First-principles data

r2SCAN predicts that PtPdGe<sub>2</sub> in #11 has a formation enthalpy of -0.5 eV per atom. HSE06+D3 predicts that AlLiKRbAs<sub>2</sub> in #64 has a formation enthalpy of -0.8 eV per atom. r2SCAN gives Zr<sub>2</sub>Sc<sub>3</sub>CsN<sub>6</sub> in #164 a formation enthalpy of -1.8 eV per atom. r2SCAN gives Pt<sub>2</sub>Fe<sub>3</sub>La in #191 a formation enthalpy of -0.4 eV per atom. r2SCAN gives HoOF (holmium oxide fluoride) in #62 a formation enthalpy of -4.2 eV per atom. In the lab, HoOF (R-3m) shows a formation enthalpy of -1220 kJ/mol (powder, 298 K, oxide melt drop solution calorimetry). PBEsol predicts that Pd<sub>2</sub>Zr<sub>3</sub>NaN in #227 has a formation enthalpy of -0.7 eV per atom. PBEsol gives Zr30BeIn4Bi18N in P31m a formation enthalpy of -0.5 eV per atom. r2SCAN+rVV10 gives Rb₄LiSn₂VO₇ in R3m, rhombohedral a formation enthalpy of -2.0 eV per atom. r2SCAN+rVV10 predicts that MgBi<sub>4</sub>S<sub>7</sub> in #164 has a formation enthalpy of -0.6 eV per atom. r2SCAN predicts that TiSmO<sub>2</sub>N in #26 has a formation enthalpy of -3.0 eV per atom. r2SCAN gives Cu<sub>5</sub>SeS<sub>3</sub> in #160 a formation enthalpy of -0.3 eV per atom. r2SCAN predicts that MnN (manganese mononitride) in #194 has a formation enthalpy of -0.5 eV per atom. r2SCAN+U+rVV10 gives CuS<sub>4</sub>O<sub>13</sub> in #14 a formation enthalpy of -1.2 eV per atom. r2SCAN gives GdGe₂₆Si₂₆P in R3m a formation enthalpy of 0.0 eV per atom. r2SCAN predicts that ZrSc<sub>2</sub>CsAsTe<sub>3</sub> in #160 has a formation enthalpy of -1.3 eV per atom. r2SCAN predicts that BaFeO4 in Pnma has a formation enthalpy of -1.9 eV per atom.